Calculated properties

formula & symmetry & system & method & result & measured \\
\hline
MgZn2Se3 & No. 119 & - & PBE+U & average electron effective mass 0.13 m₀ & - \\
ZnTe & F-43m & +1% uniaxial strain along [111] & PET-MAD-S 1.6 (machine-learned potential) & energy relative to the unstrained structure 0.778 meV/atom; uniaxial stress σ (positive in tension) 0.826 GPa & - \\
Al2BSb3 & No. 119 & - & PBEsol & mass per unit volume 4.736 g/cm3; mean nearest-neighbor separation 2.500 angstrom; lattice parameter a 4.097 angstrom; cell length c 17.97 angstrom; mean bond length between the Sb site and its 4 nearest neighbours 2.542 angstrom & - \\
fluorite-type LaH2 & Fm-3m & - & r2SCAN & minimum optical phonon frequency ω_min at the Γ point (imaginary modes negative) 807.3 cm^-1; dimensionless electron–phonon coupling λel-ph 0.260; 300 K electron mean free path 8.095 nm & - \\
TiNbCN & No. 123 & - & PBE & cell volume per atom 10.5 Å3/atom & - \\
silicon carbide (SiC) & No. 156 & -1.5% (0001) biaxial strain & PBE & energy relative to the unstrained structure 8.723 meV/atom; average in-plane normal stress (+ tensile, − compressive) -8.599 GPa & - \\
TaAl5 & No. 182 & - & PBEsol & minimum optical phonon frequency ω_min at the Γ point (imaginary modes negative) 104.9 cm^-1 & - \\
rock-salt nickel hydride & - & - & PBEsol & elastic constant C44 83.22 GPa; polycrystalline Poisson's ratio ν (Hill average) 0.346; polycrystalline longitudinal sound velocity 6.372 km s⁻¹; vt (polycrystal) 3.091 km s⁻¹; Debye temperature (elastic) 563.4 K & Debye temperature 366 K \\
GaAl2PSb2 & No. 8 & using the GaAl2AsSb2 cell parameters & LDA & average electron effective mass 0.21 m₀ & - \\
α-tin & - & at p = 6 GPa & r2SCAN & cell volume per atom 31.8 Å3/atom & Sn (Fd-3m) at ambient pressure: volume 34.19 Å³/atom (diffraction) \\
L12 Pt3Sc & - & - & PET-OMAD-S (machine-learned potential) & polycrystalline longitudinal sound velocity 4.400 km s⁻¹; vt (polycrystal) 2.375 km s⁻¹; Debye temperature (elastic) 317.1 K & - \\
tetragonal diplatinum silicide & - & sheared by +3.38% between the [100] and [001] axes & PBEsol & electronic density of states near the Fermi level (within about 0.2 eV) 0.250 states/eV per atom; average electron speed at the Fermi level 10.43 10⁵ m/s; unscreened plasma energy averaged over polarisation directions 7.253 eV; direction-averaged ρλ 10.74 10⁻¹⁶ Ω m²; energy relative to the unstrained structure 3.719 meV/atom; σ_shear 2.229 GPa & - \\
ordered LiI0.875Cl0.125 & No. 225 & - & r2SCAN & directionally averaged hole effective mass (harmonic mean) 0.707 m₀ & - \\
rock-salt yttrium monosulfide & No. 225 & (001)-plane biaxial strain: +1.6%, cell clamped out of plane & r2SCAN & ρ0λ within the basal plane 10.45 10⁻¹⁶ Ω m²; (ρλ)_c 9.742 10⁻¹⁶ Ω m²; energy relative to the unstrained structure 8.729 meV/atom; average in-plane normal stress (+ tensile, − compressive) 3.903 GPa & - \\
α-germanium monotelluride & No. 160 & -2% (0001) biaxial strain & PBEsol & cell volume per atom 25.6 Å3/atom & unstrained GeTe (Fm-3m): volume 27.27 Å³/atom (diffraction) \\
Be5Pt & F-43m & - & PBEsol & Voigt–Reuss–Hill shear modulus 169.4 GPa; Hill Young's modulus EH 384.1 GPa; elastic constant C11 411.9 GPa; elastic constant C12 56.27 GPa; elastic constant C44 164.0 GPa & - \\